First-principles data

## AlGaSb2 (R3m)
LDA results
volume: 28.1 Å³ per atom

## WSSe (P-3m1)
optB88-vdW results
remark: without LO-TO splitting
top optical phonon: 406 cm⁻¹
observed: WSSe (Janus 2H-type monolayer, P3m1): highest zone-centre phonon = 423 cm⁻¹ (monolayer, 10 K, Raman)

## Al2PSb (R3m), under 2 GPa pressure
PBE results
remark: without LO-TO splitting
top optical phonon: 420 cm⁻¹

## ScIn3Cd2O8 (R-3m)
PBEsol results
hole mass (harmonic mean over directions): 1.305 m_e

## TiZr2HfO8 (P-42m), under 5 GPa pressure
r2SCAN0 results
theoretical smallest direct gap: 6.271 eV

## Cu2InGaO4 (P-6m2)
BLYP+D3(BJ) results
volume: 12.8 Å³ per atom

## Ga8Se5S3 (Cm)
r2SCAN+D3(BJ) results
theoretical band gap: 1.68 eV

## h-BN (P6_3/mmc), under uniaxial strain of -2.4% in the [1-100] direction, other dimensions fixed
HSE06@PBE results
theoretical smallest direct gap: 4.906 eV
observed: BN (hexagonal (h-BN), P63/mmc): smallest direct gap = 6.4 eV (film, 300 K, photocurrent spectroscopy)

## rhombohedral RbGeI3 (R3m), +3% biaxial strain in the (10-10) plane
rSCAN results
mean in-plane stress, positive in tension: 0.338 GPa

## InYN2 (P3m1), with the lattice vectors of ScInN2
HSEsol results
theoretical smallest direct gap: 2.128 eV

## Ga2Te3 (R-3m)
vdW-DF-C09 results
density of states within about 0.2 eV of the Fermi level: 0.335 states/eV per atom

## CuCo (P-6m2)
r2SCAN results
net moment: 0.91 μB per atom

## SnGeSiO6 (P2)
PBEsol results
mean electron mass: 0.49 electron masses

## LiHgFeF6 (P-31c)
PBE+U results
volume: 13.2 Å³ per atom

## NbZr2N3 (P-3m1), ε_biax = +1% in the (0001) plane
PBEsol results
density of states within about 0.2 eV of the Fermi level: 0.375 states/eV per atom
energy relative to the unstrained cell: 3.164 meV/atom
mean in-plane stress, positive in tension: 4.546 GPa

## In6IrSi2O8 (Fm-3m)
revTPSS results
theoretical band gap: 0.00 eV

## GeSi5C6 (P3m1), on the lattice of PbSi5C6
PBE0@PBE results
theoretical band gap: 3.23 eV

## CsCl-type LiCl
r2SCAN results
energy of formation: -1.76 eV per atom
observed: LiCl (Fm-3m): formation enthalpy = -2.117 eV/atom (compiled standard enthalpy)

## HfSSe (C2/m)
rev-vdW-DF2 results
theoretical smallest direct gap: 0.768 eV

## Nb2C (Fd-3m)
WC results
density of states within about 0.4 eV of the Fermi level: 0.721 states/eV per atom

## HgMgS2 (P3m1)
WC results
remark: doubtful: it includes the strain energy of another functional's geometry
energy of formation: -0.79 eV per atom

## AgAuY2Sb4 (P-4m2)
revPBE results
density of states within about 0.2 eV of the Fermi level: 0.318 states/eV per atom

## CdPbSe2 (Cm)
LDA results
remark: doubtful: it includes the strain energy of another functional's geometry
energy of formation: -0.32 eV per atom

## AlY3O6 (R-3)
LAK results
remark: doubtful
hole mass (harmonic mean over directions): 2.195 m_e

## Be3HgS2Te2 (R3m)
MACE-MPA-0 (machine-learned potential) results
bulk modulus: 55 GPa

## In2Sc2YN5 (R3m), ε_biax = -3% in the (0001) plane
WC results
mean electron mass: 0.49 electron masses

## V2NbN3 (P-6m2)
PET-MAD-S 1.6 (machine-learned potential) results
volume: 9.3 Å³ per atom

## Al2GaInN4 (P-42m)
PET-OMat-S (machine-learned potential) results
remark: without LO-TO splitting
top optical phonon: 662 cm⁻¹

## AlIn3O6 (R3)
PBEsol results
bulk modulus: 178 GPa

## Pd2PtFe9 (P4/mmm), ε_biax = +1% in the (001) plane
vdW-DF-C09 results
net moment: 2.09 μB per atom

## 4H-SiC (P63mc), started as P63mc (form 1)
GFN1-xTB (tight binding) results
shear modulus (Hill average): 135.0 GPa
Young's modulus (Hill average): 331.8 GPa
energy relative to the P-6m2 structure: -394.7 meV/atom
Poisson's ratio (Hill average): 0.229
Vickers hardness (empirical estimate): 20.39 GPa
observed: Young's modulus = 440 GPa (4-layer polytype, ceramic, mixed 4H/6H, powder with 0.22 wt% O, 3.19 g/cm3), Poisson's ratio = 0.21 (4H, 298 K), Knoop hardness = 23.9 GPa (4-layer polytype, ceramic, 300 g load, mixed 4H/6H, powder with 0.98 wt% O, 3.12 g/cm3); SiC (α, P63mc): shear modulus = 178 GPa (ceramic, 298 K, sintered)

## Ni3CoSi8 (P4/mmm), ε_biax = -1% in the (001) plane
PET-OMAD-S (machine-learned potential) results
volume: 12.7 Å³ per atom